First-principles data

Task: estimate the revPBE result for YPt5 [P6/mmm].
Answer: formation enthalpy -0.67 eV per atom

Task: estimate the MACE-MPA-0 (machine-learned potential) result for Au2InSn [P-6m2].
Answer: lowest optical phonon frequency at Γ (imaginary shown as negative) 48.19 cm-1

Task: estimate the MACE-MPA-0 (machine-learned potential) result for AlB2-type niobium diboride [P6/mmm] (uniaxial [0001] strain of +1%).
Answer: ΔE vs. the undeformed cell 0.724 meV atom⁻¹ and tension-positive uniaxial stress 2.450 GPa

Q: What does DFT (PBEsol) give for B2 RhAl [Pm-3m] (at 6 GPa)?
A: The K0 is 240 GPa.

Experimentally, unstrained LaSi2 (I41/amd) has a resistivity of 274 μΩ cm (298 K).
Task: estimate the DFT (PBEsol) result for alpha-ThSi2-type LaSi2 [I41/amd] (on the lattice of SrSi2).
Answer: intrinsic resistivity at 300 K 24.2 micro-ohm cm

When unstrained LiCl (Fm-3m) is measured, the volume is 17.00 Å³/atom (diffraction).
Q: What does r2SCAN meta-GGA give for rock-salt lithium chloride [Fm-3m] (biaxial ε∥ = +1.5%, (110) plane)?
A: The atomic volume is 16.9 Å3/atom.

Task: estimate the DFT (PBEsol) result for D022 titanium trialuminide [I4/mmm] (+1.6% strain along the [001] axis, no transverse cell relaxation) (remark: without LO-TO splitting).
Answer: ω_max(Γ) 349 cm-1

Experimentally, K (Im-3m) has a plasma energy of 3.9 eV.
Task: estimate the r2SCAN meta-GGA result for K [Im-3m].
Answer: electronic density of states near the Fermi level (within about 0.2 eV) 0.703 states/eV per atom, average band velocity magnitude at EF 8.983 10⁵ m/s, orientationally averaged unscreened plasma frequency 4.242 eV and ρ0λ averaged over transport directions 22.93 10⁻¹⁶ Ω m²

Q: What does DFT (PBE) give for CaZnSe2 [P3m1] (remark: without LO-TO splitting)?
A: The ω_max(Γ) is 225 cm-1.

When GaAs (F-43m) at ambient pressure is measured, the volume is 22.59 Å³/atom (diffraction).
Task: estimate the r2SCAN meta-GGA result for zinc-blende GaAs [F-43m] (at 4 GPa).
Answer: atomic volume 21.8 Å3/atom

Task: estimate the PET-OMAD-S (machine-learned potential) result for AsSiW [P4/nmm].
Answer: K0 178 GPa

Task: estimate the SevenNet-l3i5+D3(BJ) (machine-learned potential) result for the scandium gallium aluminum nitride ScGaAl₂N₄ [P4mm].
Answer: Hill shear modulus 139.2 GPa, polycrystalline Young's modulus (Hill) 346.6 GPa, stiffness matrix element C11 440.2 GPa, stiffness matrix element C12 59.00 GPa, stiffness matrix element C13 167.2 GPa and stiffness matrix element C33 372.0 GPa